First-principles data

We ran r²SCAN on Ba7Sb4O (C2/m) and found that its a-axis lattice constant is 18.20 angstrom, its b lattice parameter is 5.769 angstrom and its cell length c is 12.49 angstrom.
We ran GGA-PBEsol on In substituting for Fe in Heusler FeCo2Ge (Fm-3m) (1 in 8) and found that its density of electronic states g(E) within roughly 0.4 eV on either side of the Fermi level is 1.003 states/eV per atom, its spin polarization near E_F is -61.84 %, its total spin magnetic moment of the cell is 40.34 μ_B and its max. atomic spin moment m_s is 2.865 μ_B.
When a (11-20)-oriented surface of RuRh2Co (R-3m) (7.9 Å slab) is calculated with vdW-DF, the density of electronic states g(E) within roughly 0.2 eV on either side of the Fermi level is 1.421 states/eV per atom, the spin polarization near E_F is -12.86 % and the max. atomic spin moment m_s is 1.835 μ_B.
We ran SOGGA on Se substituting for Cl in Ag2ClF2 (Fddd) (1 in 6) (remark: doubtful: it includes the strain energy of another functional's geometry) and found that its substitutional energy is 0.8 eV.
We ran optB88-vdW on a (101)-oriented surface of YB4 (P4/mbm) (6.9 Å slab) and found that its work function is 4.1 eV. Experiment gives YB4 (phase not stated) a work function of 3.45 eV (1890 K, effective work function, approximate, thermionic emission).
When neutral N on the As site (N_As) in In2AlN2As (Imm2) (30-atom cell, chemical potentials of the pure elements) is calculated with GGA-PBEsol, the E_form is -0.3 eV.
We ran HISS on the (11-20) surface of Ba2Pt6SiAs (R-3m) (10.0 Å film) and found that its calculated band gap is 0.0 eV.
When a neutral vacant Zn site (Va_Zn) (site 3 of 5) in MgCd2Zn5O8 (Pm) (32-atom cell, chemical potentials of the pure elements) is calculated with GGA-PBEsol (remark: doubtful), the E_form is 5.8 eV.
When Si at the O position (Si_O) (3-fold site) in SrSnO3 (Imma) (1/18 substitution) is calculated with PBE0 (remark: doubtful), the calculated max. energy gap near E_F is 1.581 eV. Experimentally, undoped SrSnO3 (Pnma) has a band gap of 3.9 eV (powder, 295 K, UV-Vis-NIR reflectance).
We ran GGA-PBEsol on Co (Fm-3m) and found that its density of electronic states g(E) within roughly 0.4 eV on either side of the Fermi level is 1.115 states/eV per atom, its spin polarization near E_F is -63.22 % and its max. atomic spin moment m_s is 1.682 μ_B. As measured, Co (cubic close-packed (fcc), nanocrystalline, Fm-3m) has an ordered moment of 1.8 μB (film, 21.6 nm, for Co, 300 K, SQUID magnetometry).
We ran GGA-PBEsol on the (110) surface of ZrNb4Mn5 (P4/mmm) (8.6 Å film) and found that its net magnetic moment μ is 0.4 μB per atom.
We ran WC on neutral O in an interstitial position (O_i) in CdZnS2 (P-4m2) (32-atom cell, chemical potentials of the pure elements) (remark: doubtful: it includes the strain energy of another functional's geometry) and found that its E_form is 0.2 eV.
When a (0001)-oriented surface of Rh2NiAl4 (R-3m) (6.7 Å slab) is calculated with HISS (remark: doubtful), the work function is 4.2 eV.
We ran optB88-vdW on Al at the Pb position (Al_Pb) in PbSi3 (P-4m2) (1/8 substitution) and found that its substitutional energy is -1.0 eV.
When an isolated sheet of Pb5S2I6 (C2/m) (3-layer slab) is calculated with r2SCAN+rVV10, the cleaving energy is 0.4 J/m2.
We ran MACE-MPA-0 (machine-learned potential) on a (001)-oriented surface of Y2HfO5 (Cmcm) (5.4 Å slab) and found that its surface formation energy is 1.4 J/m2.
When a neutral vacant S site (Va_S) (site 5 of 8) in Ta2WVS8 (P3m1) (calculated in a cell of 36 atoms) is calculated with HSE06+D3(BJ) (remark: doubtful: the cells may be in different spin or electronic states, so their differences needn't come from the stated change), the density of electronic states g(E) within roughly 0.4 eV on either side of the Fermi level is 0.157 states/eV per atom, the spin polarization near E_F is -50.53 %, the total spin magnetic moment of the cell is 6.245 μ_B and the max. atomic spin moment m_s is 0.477 μ_B.
When Sc5AuCu4 (P4/mmm) is calculated with GGA-PBEsol, the cell volume per atom is 17 Å^3/atom.
We ran mBEEF on Ca4Au5Si3 (Cm) (remark: doubtful: the average over energy may be far from the value at the Fermi level itself, and can even change the other way) and found that its density of electronic states g(E) within roughly 0.4 eV on either side of the Fermi level is 0.316 states/eV per atom.
We ran GGA-PBEsol on Co8Ni (I4/mmm) and found that its density of electronic states g(E) within roughly 0.4 eV on either side of the Fermi level is 1.130 states/eV per atom, its spin polarization near E_F is -62.38 % and its max. atomic spin moment m_s is 1.677 μ_B.
When a (100)-oriented surface of GaAl4PAs4 (Imm2) (8.0 Å slab) is calculated with HSE12s+SOC (remark: doubtful: it includes the strain energy of another functional's geometry), the surface formation energy is 0.8 J/m2.
When a (001)-oriented surface of Cs2VF4 (I4/mmm) (21.9 Å slab) is calculated with HSE06 (remark: not the ground state), the electron affinity (EA) is 0.4 eV.
We ran AM05 on the (100) surface of TiNb7 (I4/mmm) (9.2 Å film) and found that its work function is 4.1 eV.
We ran r2SCAN+D3(BJ) on an isolated sheet of Sb2S3 (P-1) (2-layer slab) and found that its electron affinity (EA) is 3.3 eV.